Simulation summary

| Compound | Space group | Case | Theory | Remark | Result | expt. |
|---|---|---|---|---|---|---|
| marcasite-type osmium diphosphide(010) surface | No. 58 | film 11.8 angstroms in thickness | LDA | - | electron affinity 5.05 eV | - |
| zincblende Si0.5Ge0.5 | - | neutral Si antisite on the Ge site, Ge-rich limit, 54-atom supercell | r2SCAN+rVV10 | doubtful: it includes the strain energy of another functional's geometry | formation energy -0.11 eV | - |
| magnesium metasilicate (MgSiO3) | No. 12 | substitutional Al impurity at the Si site, 16.7% Al doping | PBE | - | net spin moment of the cell 1 μB; largest spin moment on one atom 0.440 μB | - |
| MoReS3Se | Pmn21 | - | PBE+D3(BJ) | - | density of states within about 0.4 eV of the Fermi level 0.425 states/eV per atom | - |
| copper diselenite (CuSe2O5) | No. 2 | - | rev-vdW-DF2 | - | largest spin moment on one atom 0.499 μB | CuSe2O5 (C2/c): ordered moment 0.52 μB (for Cu, at 6 K, by neutron diffraction, on a single crystal) |
| β-gallium(II) sulfide | - | - | PBE+D3(BJ) | - | hole mass (harmonic mean over directions) 0.408 m_e | - |
| 3R-tungsten disulfide | No. 160 | substitutional Se impurity at the S site (site 1 of 2), substitution level 1/24 | PBE | doubtful: it includes the strain energy of another functional's geometry | substitution energy 0.40 eV | - |
| LaAl2Pb2 | P-3m1 | (10-11) surface, 3.6 Å film | SevenNet-0 (machine-learned potential) | - | surface energy 0.59 J/m² | - |